Calculated properties

ScAlO₃ (scandium aluminate) in P2₁/m
functional: HSE06
elastic Debye temperature: 710.8 K

face-centered cubic molybdenum
functional: EAM (force field)
volume: 17.5 Å³ per atom
experiment: Mo (Im-3m): volume 15.57 Å³/atom (diffraction)